Task: estimate the GFN1-xTB (tight binding) result for B4AsN3 (space group P-43m).
Answer: volume per atom 7.7 Å3/atom

Task: estimate the AM05 result for MoTa (space group P4/nmm).
Answer: volume per atom 16.3 Å3/atom

Measurements on unstrained SrSe (Fm-3m) find a volume of 30.23 Å³/atom (diffraction).
Task: estimate the r2SCAN result for rock-salt SrSe (space group Fm-3m) (-3% biaxial strain in the (001) plane).
Answer: volume per atom 29.4 Å3/atom

Task: estimate the PET-OMat-S (machine-learned potential) result for Zn2PbS2Se (space group I-4m2).
Answer: volume per atom 26.0 Å3/atom

Q: What does PET-OMAD-S (machine-learned potential) give for Sc2PC2 (space group I4/mmm)?
A: The volume per atom is 12.3 Å3/atom.

Experimentally, AlCu (C2/m) has a volume of 14.03 Å³/atom (diffraction).
Q: What does PBE+rVV10L give for AlCu (space group Pmmn)?
A: The volume per atom is 13.6 Å3/atom.

Q: What does GFN1-xTB (tight binding) give for B2NP (space group P3m1) ([1-100] axis strained uniaxially by +1.6%)?
A: The volume per atom is 9.1 Å3/atom.

As measured, NaO4I (I41/a) has a volume of 14.18 Å³/atom (diffraction).
Task: estimate the PBE result for scheelite-type NaO4I (space group I41/a).
Answer: volume per atom 15.0 Å3/atom

When CuInO2 (R-3m) is measured, the volume is 13.60 Å³/atom (diffraction).
Q: What does revPBE+D3(BJ) give for delafossite copper indium oxide?
A: The volume per atom is 13.7 Å3/atom.

Experiment gives CuScO2 (R-3m) a volume of 12.75 Å³/atom (diffraction).
Task: estimate the PBEsol result for delafossite copper scandium oxide (space group R-3m).
Answer: volume per atom 12.5 Å3/atom

Task: estimate the GFN1-xTB (tight binding) result for ordered Al0.75In0.25P (space group P-43m).
Answer: volume per atom 22.7 Å3/atom

When LiZnPS4 (I-4) is measured, the volume is 20.96 Å³/atom (diffraction).
Q: What does PET-MAD-S 1.6+D3(BJ) (machine-learned potential) give for LiZnPS4 (space group I-4)?
A: The volume per atom is 20.8 Å3/atom.

Q: What does LDA give for Ti2AlC MAX phase (space group P63/mmc)?
A: The volume per atom is 13.2 Å3/atom.

Task: estimate the PET-OMat-S (machine-learned potential) result for L12 Al3Li.
Answer: volume per atom 16.3 Å3/atom

In experiments on unstrained TiN (Fm-3m), the volume is 9.51 Å³/atom (diffraction).
Task: estimate the SevenNet-0 (machine-learned potential) result for titanium nitride ([110] axis strained uniaxially by -3.6%).
Answer: volume per atom 9.5 Å3/atom

Task: estimate the PBE result for InAuAgSn (space group P3m1).
Answer: volume per atom 23.5 Å3/atom

Experiment gives Mg2Pb (Fm-3m) a volume of 26.38 Å³/atom (293 K, diffraction).
Task: estimate the PBEsol result for Mg2Pb (space group Fm-3m).
Answer: volume per atom 26.5 Å3/atom

As measured, Pd (Fm-3m) has a volume of 14.75 Å³/atom (diffraction).
Q: What does PBE give for Pd (space group Fm-3m)?
A: The volume per atom is 15.3 Å3/atom.

Task: estimate the LDA result for Na4I3Br (space group Pm-3m).
Answer: volume per atom 29.2 Å3/atom

Q: What does MACE-MPA-0 (machine-learned potential) give for Ti2CGe MAX phase (space group P63/mmc) (at 3 GPa)?
A: The volume per atom is 13.1 Å3/atom.

When unstrained BN (F-43m) is measured, the volume is 5.91 Å³/atom (diffraction).
Q: What does PBEsol give for w-BN (space group P63mc) (-1% biaxial strain in the (10-10) plane)?
A: The volume per atom is 5.8 Å3/atom.

Q: What does LDA give for ordered Ga0.5Al0.5Sb (space group P-4m2) (+1.5% (001) biaxial strain)?
A: The volume per atom is 28.5 Å3/atom.

Task: estimate the vdW-DF2 result for ordered K0.75Li1.25S (space group P-43m).
Answer: volume per atom 24.2 Å3/atom

Task: estimate the r2SCAN+rVV10+SOC result for ordered W0.5Mo0.5N (space group P3m1).
Answer: volume per atom 11.6 Å3/atom